{"formula": "LaScAl4", "sg": "Pmma", "case": "Ga substituting for Al (site 1 of 3), 1 in 16", "xc": "TPSS", "N(E) within ~0.4 eV of EF [states/eV per atom]": 0.562}
{"formula": "MgMnTeO6", "sg": "P312", "xc": "HSE06", "remark": "not the ground state", "computed largest energy gap near the Fermi level [eV]": 3.830, "computed ε(lowest unoccupied) − ε(highest occupied) [eV]": 3.830, "largest local spin magnetic moment μ_spin [μ_B]": 2.742}
{"formula": "(001) La2Au4Ag3 surface", "sg": "Fmmm", "case": "slab thickness = 14.5 Å", "xc": "r²SCAN", "surface energy per unit area [J/m2]": 0.9}
{"formula": "Hf2V3Pt", "sg": "R-3m", "xc": "r2SCAN+rVV10+SOC", "N(E) within ~0.4 eV of EF [states/eV per atom]": 0.791}
{"formula": "2H-CuAlO2", "case": "substitutional titanium impurity at the aluminum site, 1/18 substitution", "xc": "r²SCAN", "remark": "doubtful: the run may have ended in a false, metastable or unconverged electronic or spin state", "substitution energy E_sub [eV]": 1.4}
{"formula": "Sr2Pd4P3Sb", "sg": "P-4m2", "xc": "r2SCAN+SOC", "N(E) within ~0.4 eV of EF [states/eV per atom]": 0.466}
{"formula": "Sn3O4", "sg": "P21/c", "case": "Li substituting for Sn (3-fold site), 16.7% Li", "xc": "HSE06+D3(BJ)", "computed largest energy gap near the Fermi level [eV]": 2.003, "computed ε(lowest unoccupied) − ε(highest occupied) [eV]": 0.000, "experiment": "Sn3O4 (P21/c): band gap = 2.46 eV (powder, nanostructure, UV-vis diffuse reflectance)"}
{"formula": "Mg2Cd4S3Se3", "sg": "P3m1", "xc": "HSE06", "computed largest energy gap near the Fermi level [eV]": 2.068, "computed ε(lowest unoccupied) − ε(highest occupied) [eV]": 2.068}
{"formula": "TaMnPt2", "sg": "I4/mmm", "xc": "PBEsol+SOC", "N(E) within ~0.2 eV of EF [states/eV per atom]": 0.581, "largest local spin magnetic moment μ_spin [μ_B]": 2.764, "maximum absolute m_orb over all atomic sites [μ_B]": 0.023}
{"formula": "Mo2S2SeTe", "sg": "Cm", "case": "2D sheet, 1-layer", "xc": "rev-vdW-DF2", "formation energy from the elements [eV per atom]": -0.7}
{"formula": "In3As2P", "sg": "Cmc2_1", "xc": "GFN1-xTB (tight binding)", "Voigt–Reuss–Hill shear modulus [GPa]": 17.24, "aggregate Young's modulus Y (VRH) [GPa]": 47.04, "ω_max(Γ) of the simulation cell [1/cm]": 334.9, "InP–InAs mixing energy (P63mc endmembers as reference) [meV per atom]": -22.47, "VRH Poisson's ratio": 0.364, "empirically estimated Vickers hardness [GPa]": 2.603}
{"formula": "(100) ordered InAs0.2Sb0.8 surface", "sg": "I-4", "case": "slab thickness = 5.1 Å", "xc": "r2SCAN+D4", "surface energy per unit area [J/m2]": 0.8}